{"compound": "GaAl4As5", "space_group": "I-4", "system": "(100) face, 18.0 Å thick", "method": "DFT-PBEsol", "E_surf [J/m²]": 1.28}
{"compound": "HfTiN", "space_group": "Cmmm", "system": "lead on the hafnium site, dopant: Pb, 25%", "method": "LAK", "DOS within ~0.4 eV of EF [states/eV per atom]": 0.463}
{"compound": "lonsdaleite silicon", "system": "(10-10) face, d_slab = 10.0 Å, hydrogen termination", "method": "DFT-PBEsol", "remark": "doubtful: it includes the strain energy of another functional's geometry", "E_surf with the bulk solid and H2 molecules as reference states [J/m²]": 0.176}
{"compound": "La2YLuO6", "space_group": "P3m1", "system": "(11-20) face, 7.6 Å thick", "method": "WC", "remark": "doubtful: it includes the strain energy of another functional's geometry", "E_surf [J/m²]": 1.21}
{"compound": "spinel CdAl2S4", "space_group": "Fd-3m", "system": "neutral S vacancy, 28-atom cell", "method": "DFT-PBE", "theoretical maximum gap around the Fermi energy [eV]": 1.419, "theoretical gap between the highest occupied and lowest unoccupied levels [eV]": 1.419, "observed": "undoped CdAl2S4 (tetragonal, I-4): band gap 4.2 eV (approximate)"}
{"compound": "In2AlPAs2", "space_group": "Cm", "system": "(010) face, 6.2 Å thick", "method": "PBE+D3(BJ)", "E_vac − E_CBM [eV]": 4.70}
{"compound": "Sb2SSeTe", "space_group": "R3m", "system": "sheet, 1 layer", "method": "DFT (LDA)", "remark": "doubtful: it includes the strain energy of another functional's geometry", "E_f [eV per atom]": -0.17}
{"compound": "epsilon-gallium selenide", "system": "two-dimensional structure, thickness of 4 layers", "method": "HSE06@PBE", "E_vac − E_CBM [eV]": 3.73, "observed": "GaSe (phase not stated): electron affinity 3.35 eV"}
{"compound": "body-centered cubic potassium", "system": "(001) face, 7.8 Å thick", "method": "PET-OMat-S (machine-learned potential)", "E_surf [J/m²]": 0.08, "observed": "K (bcc, Im-3m): mean surface energy 0.149 J/m²"}
{"compound": "WSi3C4", "space_group": "P3m1", "method": "PET-MAD-S 1.6 (machine-learned potential)", "remark": "without LO-TO splitting", "highest-frequency Γ mode without LO–TO splitting [cm^-1]": 858}
{"compound": "CoNiIn2", "space_group": "P4/mmm", "system": "Al substituting for Ni, 12.5% Al", "method": "DFT-PBEsol", "DOS within ~0.4 eV of EF [states/eV per atom]": 0.587, "spin polarisation in the vicinity of the Fermi level [%]": -14.50, "net spin magnetic moment per cell [μ_B]": 4.658, "maximum site-projected spin moment [μ_B]": 0.626}
{"compound": "cadmium sulfide (CdS)", "space_group": "P63mc", "method": "DFT-PBE", "average volume per atom [A^3/atom]": 25.9, "observed": "CdS (F-43m): volume 24.81 Å³/atom (diffraction)"}